{"compound": "RbMn2Cd2P3", "space_group": "R3m, #160", "method": "r2SCAN+rVV10", "volume [Å³/atom]": 22.9}
{"compound": "Ag2WTcO6", "space_group": "P21/c, #14", "method": "r2SCAN+U", "volume [Å³/atom]": 11.6}
{"compound": "Li2FeVO4", "space_group": "Cm, #8", "method": "DFT (r2SCAN)", "volume [Å³/atom]": 8.7}
{"compound": "BaMnCoP2", "space_group": "Cmme, #67", "method": "DFT (r2SCAN)", "volume [Å³/atom]": 19.5}
{"compound": "PrMg2PdSi", "space_group": "I4/mmm, #139", "method": "DFT (r2SCAN)", "volume [Å³/atom]": 20.6}
{"compound": "CoAsO4", "space_group": "P3121", "method": "r2SCAN+U", "volume [Å³/atom]": 14.4}
{"compound": "fluorite-type MnF2", "experiment": "MnF2 (P42/mnm): volume = 13.11 Å³/atom (diffraction)", "method": "r2SCAN+U", "volume [Å³/atom]": 11.6}
{"compound": "LiOH·2H2O", "space_group": "Ama2", "method": "r2SCAN+rVV10", "volume [Å³/atom]": 7.7}
{"compound": "CuSiO2F2", "space_group": "Cmcm, #63", "method": "r2SCAN+rVV10", "volume [Å³/atom]": 11.7}
{"compound": "MnHPO4·H2O", "space_group": "Ama2, #40", "method": "r2SCAN+U+rVV10", "volume [Å³/atom]": 9.7}
{"compound": "SrMg4SiSb2", "space_group": "R-3m, #166", "method": "DFT (r2SCAN)", "volume [Å³/atom]": 26.9}
{"compound": "Mn6PdAu2", "space_group": "I4/mmm, #139", "method": "DFT (r2SCAN)", "volume [Å³/atom]": 15.5}
{"compound": "Na2SiS3", "space_group": "Cmc21, #36", "method": "DFT (r2SCAN)", "volume [Å³/atom]": 23.9}
{"compound": "Mn2O3(OH)", "space_group": "P21/m, #11", "method": "r2SCAN+U", "volume [Å³/atom]": 9.4}
{"compound": "ScPt2Si", "space_group": "P63/mmc, #194", "method": "DFT (r2SCAN)", "volume [Å³/atom]": 16.4}
{"compound": "AgRuO3", "space_group": "Fd-3m", "method": "DFT (r2SCAN)", "volume [Å³/atom]": 12.9}
{"compound": "K8Te7", "space_group": "P-6m2, #187", "method": "DFT (PBE)", "volume [Å³/atom]": 43.1}
{"compound": "Na3NpO4", "space_group": "Fmmm, #69", "experiment": "volume = 13.41 Å³/atom (298 K, diffraction)", "method": "DFT (PBE)", "volume [Å³/atom]": 13.7}
{"compound": "VOF3", "space_group": "Cmcm, #63", "experiment": "VOF3 (P21/c): volume = 13.02 Å³/atom (183 K, diffraction)", "method": "r2SCAN+D4", "volume [Å³/atom]": 11.6}
{"compound": "NbSn13", "space_group": "Amm2, #38", "method": "DFT (r2SCAN)", "volume [Å³/atom]": 27.4}
{"compound": "K2WCl6", "space_group": "C2/m, #12", "method": "r2SCAN+U", "volume [Å³/atom]": 27.4}
{"compound": "Ca2RhO4", "space_group": "Pbam, #55", "method": "DFT (r2SCAN)", "volume [Å³/atom]": 12.3}
{"compound": "RuVO4", "space_group": "Cmmm", "method": "DFT (PBE)", "volume [Å³/atom]": 10.2}
{"compound": "ZnCrF4", "space_group": "C2/m, #12", "method": "r2SCAN+U", "volume [Å³/atom]": 12.2}
{"compound": "Ruddlesden–Popper KEuTiO4", "space_group": "P4/nmm, #129", "method": "DFT (r2SCAN)", "volume [Å³/atom]": 13.6}
{"compound": "Rb2TiTe3", "space_group": "Cmcm, #63", "method": "DFT (PBE)", "volume [Å³/atom]": 41.0}
{"compound": "Cs2KYCl6", "space_group": "Fm-3m", "method": "DFT (PBE)", "volume [Å³/atom]": 36.4}
{"compound": "CaNi(OH)6", "space_group": "R3, #146", "method": "r2SCAN+rVV10", "volume [Å³/atom]": 8.2}
{"compound": "BaLaCuFeO5", "space_group": "Pmm2", "method": "r2SCAN+U", "volume [Å³/atom]": 13.4}
{"compound": "TlNiBrCl2", "space_group": "I4/mcm, #140", "method": "r2SCAN+U+rVV10", "volume [Å³/atom]": 23.4}
{"compound": "LiIrB", "space_group": "P63/mmc", "experiment": "LiIrB (Fddd): volume = 12.21 Å³/atom (diffraction)", "method": "DFT (r2SCAN)", "volume [Å³/atom]": 13.8}
{"compound": "Hf2OSe3", "space_group": "P21/m, #11", "method": "r2SCAN+rVV10", "volume [Å³/atom]": 23.4}